* HgPbSrO₂ICl in No. 8: HSE (remark: doubtful: two programs disagree under PBEsol) a 11.96 Å, average Hg-site bond length (2 nearest neighbors) 2.011 Å
* CuPtPS₂ in No. 36: GGA-PBEsol a 3.679 Å, b-axis lattice constant 15.52 Å, lattice parameter c 5.692 Å, density 7.231 g/cm3, ⟨d_NN⟩ 2.214 Å
* Hf3ZrTi2Au3Cu3 in Cmm2, +1.2% uniaxial strain along [001]: r²SCAN a 4.694 Å, b-axis lattice constant 14.08 Å, lattice parameter c 6.292 Å, density 12.01 g/cm3, ⟨d_NN⟩ 2.738 Å, minimum first-shell coordination distance d_min of Hf 2.748 Å
* FeRbSe₂ in No. 15: HSE a 7.645 Å, b-axis lattice constant 12.32 Å, lattice parameter c 5.825 Å, density 3.924 g/cm3, ⟨d_NN⟩ 2.694 Å, conventional unit-cell parameter β 112.6 degrees; vs experiment: a = 7.476, b = 12.1, c = 5.666 Å (295 K, powder X-ray diffraction, on the paper's own axes)
* Ag₃Pd₅ in No. 65, uniaxial strain ε = -0.8% along [010]: r²SCAN a 7.914 Å, b-axis lattice constant 8.023 Å, lattice parameter c 3.957 Å, density 11.31 g/cm3, ⟨d_NN⟩ 2.796 Å, minimum first-shell coordination distance d_min of Ag 2.794 Å
* PdMnTiZr in No. 99: r²SCAN a 3.100 Å, lattice parameter c 6.545 Å, density 7.932 g/cm3, ⟨d_NN⟩ 2.654 Å, average nearest-neighbor distance around Mn (CN = 4) 2.582 Å
* Mg2ScSn in P4/mmm, at 4 GPa: r²SCAN a 4.279 Å, lattice parameter c 4.465 Å, density 4.311 g/cm3, ⟨d_NN⟩ 3.026 Å, minimum first-shell coordination distance d_min of Mg 3.026 Å, distance from Mg to its farthest first-shell neighbor 3.092 Å
* SnSi2O6 in Ima2: r²SCAN a 9.379 Å, b-axis lattice constant 4.995 Å, lattice parameter c 11.36 Å, density 3.382 g/cm3, ⟨d_NN⟩ 1.648 Å